First-principles data

rhombohedral Y4ON3 (R-3m)
functional: r2SCAN+rVV10
formation energy per atom: -2.4 eV/atom

Ca3MgSe4 (Cmmm)
functional: r2SCAN+rVV10
formation energy per atom: -2.1 eV/atom

orthorhombic Ti2RuIr2GeSi (I2_12_12_1)
functional: r2SCAN meta-GGA
formation energy per atom: -0.9 eV/atom

CuMnO2 (C2/m)
functional: r2SCAN meta-GGA
formation energy per atom: -1.5 eV/atom

monoclinic BiAs2P7 (P2_1/c)
functional: HSE06 hybrid DFT
formation energy per atom: 0.0 eV/atom

cubic Mo6Ni16As7 (Fm-3m)
functional: r2SCAN meta-GGA
formation energy per atom: -0.2 eV/atom

trigonal HfGe3O8 (P-3m1)
functional: DFT (PBEsol)
formation energy per atom: -2.1 eV/atom

rhombohedral SrSn2Bi (R-3m)
functional: r2SCAN+rVV10
formation energy per atom: -0.5 eV/atom

hexagonal NaMgPt6Ag2B2 (P6/mmm)
functional: r2SCAN meta-GGA
formation energy per atom: -0.4 eV/atom

tetragonal Zr7RhIn2 (P4/mmm)
functional: r2SCAN meta-GGA
formation energy per atom: -0.4 eV/atom

tetragonal Hf2NbSb2 (P4/nmm)
functional: r2SCAN meta-GGA
formation energy per atom: -0.5 eV/atom

trigonal NaLi2Mg2Hf4B10 (P3m1)
functional: r2SCAN meta-GGA
formation energy per atom: -0.7 eV/atom

monoclinic Mn5C2 (C2/c)
functional: r2SCAN meta-GGA
formation energy per atom: 0.0 eV/atom

tetragonal LaB2C2 (P4/mbm)
functional: r2SCAN meta-GGA
formation energy per atom: -0.5 eV/atom

monoclinic Li2PbTeO6 (C2)
functional: r2SCAN+rVV10
formation energy per atom: -1.5 eV/atom

monoclinic CuTcO4 (C2/m)
functional: r2SCAN meta-GGA
formation energy per atom: -1.3 eV/atom

trigonal HfPo2 (P-3m1)
functional: r2SCAN+D4
formation energy per atom: -0.7 eV/atom

tetragonal MgBeSe2 (I-42d)
functional: r2SCAN+rVV10
formation energy per atom: -1.2 eV/atom

monoclinic Li4Sc3Zr7Ir8Cu3Sn6Sb4 (Pm)
functional: r2SCAN meta-GGA
formation energy per atom: -0.8 eV/atom

triclinic LiHgAl3Si3O12 (P-1)
functional: r2SCAN meta-GGA
formation energy per atom: -2.8 eV/atom

Cd16Ga16O15N16Te (P1)
functional: HSE06 hybrid DFT
formation energy per atom: -0.7 eV/atom

triclinic CuSeO4 (P-1)
functional: r2SCAN+U+rVV10
formation energy per atom: -0.8 eV/atom
experiment: CuSeO4 (phase not stated): formation enthalpy -114.36 kcal/mol, or -0.82652 eV/atom (298 K)

GdAg8Cd2AuGe4Te8Se8 (C2)
functional: r2SCAN+rVV10
formation energy per atom: -0.3 eV/atom

RhTa7Nb7TcO40 (Cm)
functional: r2SCANh
formation energy per atom: -2.7 eV/atom

cubic Ni4CuGa3 (Im-3m)
functional: r2SCAN meta-GGA
formation energy per atom: -0.3 eV/atom

CsLi3Pt8Al16 (R-3m)
functional: r2SCAN meta-GGA
formation energy per atom: -0.9 eV/atom

tetragonal Zn3BeS4 (I-42m)
functional: r2SCAN+rVV10
formation energy per atom: -1.0 eV/atom

triclinic AgHg3InTeS4 (P1)
functional: r2SCAN+rVV10
formation energy per atom: -0.3 eV/atom

monoclinic LiCa3AlAs2Se2 (P2/m)
functional: r2SCAN+rVV10
formation energy per atom: -1.6 eV/atom

BiSeI (P-3m1)
functional: rev-vdW-DF2
formation energy per atom: -0.4 eV/atom
experiment: BiSeI (Pnma): formation enthalpy -102.7 kJ/mol (powder, 298 K, EMF of concentration cells)

monoclinic BeGaB3O7 (C2/m)
functional: HSE06 hybrid DFT
formation energy per atom: -2.4 eV/atom

rhombohedral V5Mn4Fe (R-3m)
functional: r2SCAN meta-GGA
formation energy per atom: -0.2 eV/atom